LaMgTl (P-62m): theory against experiment

Volume: calculated: r2SCAN 28.65 Å³/atom; PET-OMat-S (machine-learned potential) 28.89 Å³/atom; PBEsol 27.64 Å³/atom; PBE 28.99 Å³/atom; PET-OMAD-S (machine-learned potential) 27.33 Å³/atom | lab: 28.07 Å³/atom (diffraction)
Lattice constant a: calculated: PBEsol 7.748 Å; PBE 7.873 Å | lab: 7.813 Å (diffraction)
Lattice constant c: calculated: PBEsol 4.785 Å; PBE 4.86 Å | lab: 4.778 Å (diffraction)